Computed values

| crystal | symmetry | system | functional | remark | result | experimental value |
|---|---|---|---|---|---|---|
| tausonite (strontium titanate) | - | - | r2SCAN | without LO-TO splitting | highest phonon wavenumber at q = 0 (without LO–TO splitting) 535 cm^-1 | highest zone-centre phonon = 546 cm⁻¹ (cubic perovskite, earlier experimental reports) |
| 3R-silver aluminate | - | - | r²SCAN0 | - | calculated minimum direct energy gap 5.237 eV | - |
| Zn2Y | P6/mmm | - | PBEsol | - | mean atomic volume 19.3 A^3/atom | - |
| TaTiN2 | Pmc21 | - | PET-OMAD-S (machine-learned potential) | - | Voigt–Reuss–Hill shear modulus 52.35 GPa; Hill Young's modulus E_H 145.5 GPa; Voigt-Reuss-Hill Poisson ratio ν_VRH 0.390; longitudinal acoustic velocity (polycrystalline average) 5.794 km/s; v_t (polycrystal) 2.465 km/s; Debye temperature from elastic constants 358.6 K | - |
| Ta3MoAs4 | C2 | - | PET-OMAD-S (machine-learned potential) | - | ΔE_f -0.51 eV per atom | - |
| BaSr5Se3Te3 | Cm | - | PBEsol | - | static k value 12.1 | - |
| V2Pb | I4/mmm | - | LDA | - | density of states within about 0.2 eV of the Fermi energy 0.663 states/eV per atom; average band velocity magnitude at E_F 3.058 10⁵ m/s; Voigt–Reuss–Hill shear modulus 74.36 GPa; Hill Young's modulus E_H 192.1 GPa; elastic stiffness c11 255.1 GPa; elastic stiffness c12 125.0 GPa | - |
| NaRbSeO4 | I-4 | - | PBEsol | - | calculated band-gap energy 3.84 eV | - |
| zinc-blende cadmium selenide | F-43m | -2% biaxial strain in the (110) plane | PET-OMat-S (machine-learned potential) | without LO-TO splitting | highest phonon wavenumber at q = 0 (without LO–TO splitting) 163 cm^-1 | unstrained CdSe (zincblende, F-43m): zone-centre TO phonon = 169 cm⁻¹ (300 K) |
| Fe3PbSb2 | P-6m2 | - | PBEsol | - | lowest Γ-point phonon frequency excluding acoustic modes (imaginary reported as negative) 70.30 cm^-1 | - |
| AuGeBi | P3m1 | - | r2SCAN | - | density of states within about 0.2 eV of the Fermi energy 0.449 states/eV per atom; average band velocity magnitude at E_F 10.85 10⁵ m/s | - |
| Sr3Lu4O9 | R3 | - | PBEsol | - | calculated band-gap energy 3.26 eV | - |